crystal & space group & system & theory & remark & result & measured \\
\hline
Nb3VO10 & Pm & - & r²SCAN+D3(BJ) & doubtful: the cell and its end members may not have kept one structure & ΔH_mix relative to V₂O₅ (Pmmn) and Nb₂O₅ (Pmmn) 14.34 meV/atom & - \\
Sr2SiS4 & Ama2 & - & DSH & - & calculated largest energy gap near the Fermi level 5.362 eV; calculated highest occupied to lowest unoccupied eigenvalue gap 5.362 eV & Sr2SiS4 (monoclinic P21/m): band gap 4.35 eV (powder, diffuse reflectance) \\
TiPtAu & - & film with its surfaces parallel to the (001) planes, about 8 Å thick (on the ordered crystal's own axes) & GGA-PBEsol & - & mean density of states in a window of roughly ±0.2 eV centred on EF 0.939 states/eV per atom & - \\
Li2CrO4 & R-3 & F substituting for O (site 3 of 4), 1 in 24 & HSE & - & a 13.98 angstrom; unit-cell edge length c 9.346 angstrom; average nearest-neighbor distance at the doped site 1.829 angstrom; lattice volume change on a per-atom basis 0.352 % & - \\
TaWV₂S₈ & Pmm2 & - & MVS & - & mean density of states in a window of roughly ±0.4 eV centred on EF 0.310 states/eV per atom; near-EF spin polarization -24.35 %; largest atomic spin magnetic moment 1.271 μ_B & - \\
La5Y3Sb8 & R-3m & Sc substituting for Y, 1 in 6 & HSE & doubtful: it includes the strain energy of another functional's geometry & substitution energy E_sub 0.80 eV & - \\
Ni₅Al₃(100) & Pbam & 12.4 Å film & BLYP & - & mean density of states in a window of roughly ±0.2 eV centred on EF 0.515 states/eV per atom & - \\
PdNiF6 & R-3 & (11-20) surface, 7.4 Å film & PBEsol+U & - & magnetization M 0.25 μ_B/atom & - \\